Calculated properties

compound	space group	measured	functional	cell volume per atom [A^3/atom]
Heusler Ni2ZrGa	Fm-3m, #225	volume = 14.21 Å³/atom (diffraction)	r2SCAN	13.9
LiSn4Te5	I4/mmm, #139	-	r²SCAN+rVV10	30.2